First-principles data

PBEsol gives ordered PbZr0.5Ti0.5O3 (P4mm) (biaxially strained by -1.2% in the (001) plane) (remark: without LO-TO splitting) a highest zone-center phonon frequency of 792 cm-1.
r2SCAN predicts that a 2D slab of ZrSnSe4 (biaxially strained in plane by +1.5%) (remark: without LO-TO splitting) has a highest zone-center phonon frequency of 250 cm-1.
PET-OMAD-S (machine-learned potential) predicts that AgCuCl2 (R3m) (at 1.5 GPa) (remark: without LO-TO splitting) has a highest zone-center phonon frequency of 289 cm-1.
PET-MAD-S 1.6 (machine-learned potential) gives HfSiC2 (P6_3mc) (remark: without LO-TO splitting) a highest zone-center phonon frequency of 872 cm-1.
PBE predicts that InBN2 (R3m) (at 2 gigapascals) (remark: without LO-TO splitting) has a highest zone-center phonon frequency of 1146 cm-1.
MACE-MPA-0 (machine-learned potential) gives nickel disilicide (Fm-3m) (uniaxial strain ∥ [001]: +2.4%) (remark: without LO-TO splitting) a highest zone-center phonon frequency of 274 cm-1.
SevenNet-0 (machine-learned potential) predicts that Ir2NiCu (P-6m2) (remark: without LO-TO splitting) has a highest zone-center phonon frequency of 225 cm-1.
MACE-MPA-0+D3(BJ) (machine-learned potential) predicts that Zn2HfSnO6 (R3) (remark: without LO-TO splitting) has a highest zone-center phonon frequency of 721 cm-1.
SevenNet-l3i5 (machine-learned potential) gives half-Heusler LuNiBi (keeping the MgNiBi lattice) (remark: without LO-TO splitting) a highest zone-center phonon frequency of 192 cm-1.
LDA predicts that AlAgTe2 (P-421m) (remark: without LO-TO splitting) has a highest zone-center phonon frequency of 273 cm-1.
LDA gives cubic strontium fluoride (Fm-3m) (remark: without LO-TO splitting) a highest zone-center phonon frequency of 301 cm-1. In the lab, SrF2 (Fm-3m) shows a highest zone-centre phonon of 383 cm⁻¹ (fluorite, 300 K).
RPBE gives Ca3CTe (Pm-3m) (uniaxial strain ∥ [001]: -1.5%) (remark: without LO-TO splitting) a highest zone-center phonon frequency of 352 cm-1.
PET-OMat-S (machine-learned potential) gives ordered Hf1.5Ti1.5N2 (R32) (remark: without LO-TO splitting) a highest zone-center phonon frequency of 629 cm-1.
rev-vdW-DF2 predicts that silicon carbide (P-6m2) (uniaxial strain ∥ [1-100]: +1%) (remark: without LO-TO splitting) has a highest zone-center phonon frequency of 986 cm-1. As measured, unstrained SiC (3C (zinc blende), F-43m) has a highest zone-centre phonon of 797.5 cm⁻¹ (292 K, FTIR reflectance).
PBE+D3(BJ) gives ordered In0.5Ga0.5S0.5Se0.5 (P-6m2) (remark: without LO-TO splitting) a highest zone-center phonon frequency of 317 cm-1.
rigid-ion Morse (force field) predicts that magnesium metasilicate (C2/m) (biaxially strained by -1.5% in the (100) plane) (remark: without LO-TO splitting) has a highest zone-center phonon frequency of 946 cm-1. Experiment gives unstrained MgSiO3 (R-3) a highest zone-centre phonon of 802 cm⁻¹ (powder, 293 K, Raman spectroscopy).